DFT results

According to r²SCAN, CsPbBrI2 perovskite (P4/mmm, No. 123) has a volume of 47.9 Å³ per atom. Measurements on CsPbBrI2 (P21/m) find a volume of 48.16 Å³/atom (295 K, diffraction).
According to PET-MAD-S 1.6 (machine-learned potential), BaAl4 (I4/mmm, No. 139) (-3% biaxial strain in the (100) plane) has an energy relative to the unstrained cell of 16.39 meV/atom and a mean in-plane stress, positive in tension of -3.936 GPa.
According to GLLB-SC, ordered Ti0.5Zr0.5S2 (P3m1, No. 156) (-1.5% uniaxial strain along [11-20]) (remark: doubtful) has an electron effective mass of 0.88 electron masses.
At the r²SCAN level, rock-salt SnSb (Fm-3m) (+3% biaxial strain in the (001) plane) shows a volume of 30.5 Å³ per atom. Experimentally, unstrained SnSb (Fm-3m) has a volume of 28.79 Å³/atom (diffraction).
According to r²SCAN, MgCuO2 (P21/m, No. 11) has a lattice constant a of 7.442 Å, a lattice constant b of 2.862 Å, a lattice constant c of 7.458 Å, a density of 5.060 g/cm³, a mean distance to the nearest neighbour of 1.989 Å and a β of the conventional cell of 97.92 °.
At the GFN1-xTB (tight binding) level, GeSi2N4 (Pm, No. 6) (+1% uniaxial strain along [100]) shows a volume of 11.9 Å³ per atom.
At the r²SCAN level, InAlO3 (R32, No. 155) (-0.5% biaxial strain in the (0001) plane) (remark: doubtful) shows a hole mass (harmonic mean over directions) of 1.661 m_e.
At the GGA-PBEsol level, NaMgHI2 (P2/m, No. 10) shows a calculated smallest direct gap of 3.064 eV.
According to PW91, Nb has a bulk modulus of 170 GPa. In experiments on it, the bulk modulus is 170.7 GPa (bcc, 298 K).
At the GGA-PBEsol level, ordered Ba0.5Sr0.5ZrO3 (Amm2, No. 38) shows a density of 5.870 g/cm³ and a mean distance to the nearest neighbour of 2.199 Å.
According to HSE06@PBE, ordered Mg0.5Cd0.5ClBr (Cm, No. 8) has a calculated smallest direct gap of 4.679 eV.
According to WC, γ-Si3N4 (Fd-3m) has an energy relative to the P63/m structure of 85.47 meV/atom.
According to HSEsol, luzonite-type Al0.25Ga0.75As has a calculated band gap of 1.29 eV. Experimentally, Al0.25Ga0.75As (alloy, F-43m) has a band gap of 1.81 eV (film, 300 K, direct, reflectivity).
At the GGA-PBEsol level, Ti2Ta2Co5Ni (P4mm) shows a formation energy of -0.22 eV per atom.
At the GGA-PBE level, Ta3Ir3Ge2Si (P-6, No. 174) shows a density of states at the Fermi level of 0.882 states/eV per atom.
At the LDA level, Cu3Al (P63/mmc, No. 194) shows a density of states within about 0.2 eV of the Fermi level of 0.297 states/eV per atom.
According to rSCAN, Hf3Ti3AuAl2 (Amm2, No. 38) (remark: doubtful: it includes the strain energy of another functional's geometry) has a formation energy of -0.29 eV per atom.
According to GGA-PBE, CaHfO2S (P4/mmm, No. 123) (at 3 GPa) has a lattice constant a of 4.062 Å, a lattice constant c of 5.106 Å, a density of 5.571 g/cm³ and a mean distance to the nearest neighbour of 2.304 Å.
According to PET-OMat-S (machine-learned potential), Li2HfMoO6 (R3, No. 146) (+1.6% biaxial strain in the (0001) plane, other dimensions held) has an energy relative to the unstrained cell of 5.071 meV/atom and a mean in-plane stress, positive in tension of 4.283 GPa.
According to revPBE, MnAs2O6 (P-31m, No. 162) has a largest spin moment on one atom of 4.633 μB.
According to PBE0@PBE, Te2As2S (C2/m, No. 12) (+2.4% biaxial strain in the (100) plane, other dimensions held) has a calculated smallest direct gap of 1.337 eV.
At the GGA-PBE level, RbAlO2 (Fd-3m, No. 227) (+1.5% biaxial strain in the (110) plane) shows an electron effective mass of 0.39 electron masses.
According to GGA-PBEsol, LiGaGe (P63mc, No. 186) (+1% biaxial strain in the (0001) plane) has an energy relative to the unstrained cell of 1.684 meV/atom and a mean in-plane stress, positive in tension of 1.532 GPa.
According to HSE, CaTiAsI (Pmm2, No. 25) has a largest spin moment on one atom of 1.312 μB.
According to PET-MAD-S 1.6 (machine-learned potential), CdSnSSe (P4/mmm) has a formation energy of -0.53 eV per atom.
At the GGA-PBEsol level, HfGeO4 (Pc, No. 7) shows a volume of 10.3 Å³ per atom. Measurements on HfGeO4 (I41/a) find a volume of 10.34 Å³/atom (diffraction).
At the GGA-PBEsol level, Sr2HfMnO6 (P4/mmm) (at 10 GPa) (remark: not the ground state) shows a lattice constant a of 3.920 Å, a lattice constant c of 7.669 Å, a density of 7.111 g/cm³, a mean distance to the nearest neighbour of 2.054 Å, a shortest distance from Mn to its first shell of neighbours of 1.807 Å and a longest distance from Mn to its first shell of neighbours of 1.960 Å.
According to PBE+U, Cs2VF5 (Cmcm, No. 63) has a magnetic moment of 0.25 μB per atom.
According to MACE-MPA-0 (machine-learned potential), In3Ga2AlN6 (Cm, No. 8) has a shear modulus (Hill average) of 66.10 GPa and a Young's modulus (Hill average) of 168.8 GPa.
At the GFN1-xTB (tight binding) level, Si2CGe (P3m1) (+1.5% shear strain between [11-20] and [1-100]) shows a calculated band gap of 0.00 eV.
At the HSE level, Pb2SnTiO6 (P4mm, No. 99) shows a calculated band gap of 3.48 eV.
At the GGA-PBEsol level, Ta3CN2 (Imm2, No. 44) (Imm2 order with 33% unlike pairs) shows a density of 14.87 g/cm³, a mean distance to the nearest neighbour of 2.219 Å, a lattice constant a of 2.959 Å, a lattice constant b of 5.723 Å and a lattice constant c of 15.38 Å.